Calculated properties

* YAlSiSe in P3m1: HSE06 average volume per atom 24 Å³/atom
* SrLaFe2O6 in R-3: r2SCAN average volume per atom 12 Å³/atom
* Cu6B24S13 in F23: r2SCANh average volume per atom 14 Å³/atom
* CeIrPtB in P3212: PBE average volume per atom 17 Å³/atom
* PtRh2O4 in P2/m: r2SCAN average volume per atom 11 Å³/atom
* Ni2RuSe6 in Pca21: r2SCAN average volume per atom 18 Å³/atom
* double perovskite Sr2NiReO6: r2SCAN+U+rVV10 average volume per atom 12 Å³/atom [experimental value: volume = 12.17 Å³/atom (diffraction)]
* Na2ScInBr6 in P-3: r2SCAN+rVV10 average volume per atom 30 Å³/atom
* CuGeSiO5 in Imm2: r2SCAN+rVV10 average volume per atom 14 Å³/atom
* TlTaCl6 in C2/c: PBE average volume per atom 34 Å³/atom
* Li2MnN2 in P-3m1: r2SCAN average volume per atom 8 Å³/atom
* NaCeMo2O8 in I-4: r2SCAN average volume per atom 14 Å³/atom
* Nb2IrZn2Ga in Cmcm: r2SCAN average volume per atom 15 Å³/atom
* MnPt3O6 in Cmmm: r2SCAN+U+rVV10 average volume per atom 11 Å³/atom
* Np2Pt3Si4 in P21/c: r2SCAN average volume per atom 18 Å³/atom
* ferric oxide in Pnnm: r2SCAN+U average volume per atom 13 Å³/atom [experimental value: Fe2O3 (R-3c): volume = 10.06 Å³/atom (diffraction)]
* vacancy-ordered layered perovskite cesium bismuth bromide: r2SCAN average volume per atom 40 Å³/atom [experimental value: volume = 38.79 Å³/atom (diffraction)]
* BaMg2CdIn in I4mm: r2SCAN average volume per atom 30 Å³/atom
* Y3ScH4 in P-43m: r2SCAN average volume per atom 17 Å³/atom
* Y2Ta7Ru3B8 in Pmmm: PBE average volume per atom 13 Å³/atom
* Zr3FeB4 in Pmmm: PBE average volume per atom 12 Å³/atom
* LaBi2O4I in P4/mmm, ISPIN = 1: PBE average volume per atom 20 Å³/atom [experimental value: LaBi2O4I (P4/mmm): volume = 19.32 Å³/atom (diffraction)]
* Sr5Ca2Al7 in R-3m: r2SCAN average volume per atom 29 Å³/atom
* IrTeI in Pnma: r2SCAN+rVV10 average volume per atom 29 Å³/atom
* RbBeAs in P4/nmm: r2SCAN average volume per atom 24 Å³/atom
* AgAu3O4 in P-1: vdW-DF3-opt2 average volume per atom 15 Å³/atom
* BaSn2As2 in P63/mmc, ISPIN = 1: r2SCAN average volume per atom 30 Å³/atom
* Mg2SnSiP4 in Pm: r2SCANh average volume per atom 23 Å³/atom
* FeNi in Pm-3m: r2SCAN average volume per atom 11 Å³/atom [experimental value: FeNi (P4/mmm): volume = 11.49 Å³/atom (diffraction)]
* LiBiTe2 in R-3m: r2SCAN+rVV10 average volume per atom 29 Å³/atom
* rock-salt zirconium carbide: PBE average volume per atom 13 Å³/atom [experimental value: volume = 12.98 Å³/atom (298 K, diffraction)]
* BaFeAlO4 in C2: r2SCAN+U average volume per atom 16 Å³/atom